* AgAlSi3O8 [P-1]: HSE06 hybrid DFT V/N 13.3 Å^3/atom
* Ni4Al3Si [R3, rhombohedral]: r2SCAN meta-GGA V/N 11.8 Å^3/atom
* Zr3Ag2Zn2 [I4/mmm]: r2SCAN meta-GGA V/N 18.6 Å^3/atom
* BaPbAl4O2(BO3)4 [P-1, triclinic]: r2SCAN meta-GGA V/N 12.9 Å^3/atom
* Ru2PS3 [P21, monoclinic]: DFT (PBEsol) V/N 14.7 Å^3/atom
* KBaTiTaO6 [R3m, rhombohedral]: r2SCAN meta-GGA V/N 12.9 Å^3/atom
* Mg4Rh7Ge6 [Im-3m]: DFT (PBEsol) V/N 15.3 Å^3/atom
* Al8C3N4 [R-3m, rhombohedral]: r2SCAN meta-GGA V/N 11.0 Å^3/atom [experimental value: volume = 10.93 Å³/atom (diffraction)]
* Mn5Ge3 [I4/mcm, tetragonal]: r2SCAN meta-GGA V/N 14.8 Å^3/atom
* CdAlAsS [Pca21, orthorhombic]: r2SCAN meta-GGA V/N 23.9 Å^3/atom
* AlZr3Ti5WO20 [P-1, triclinic]: r2SCAN meta-GGA V/N 10.5 Å^3/atom
* MgZn4Al10O20 [R3m, rhombohedral]: r2SCAN meta-GGA V/N 9.5 Å^3/atom